Computed values

1. wolframite-type indium niobate, [100] axis strained uniaxially by -0.8%: MACE-MPA-0 (machine-learned potential) V/N 12.6 Å3/atom; vs measured: unstrained InNbO4 (P2/c): volume 11.96 Å³/atom (diffraction)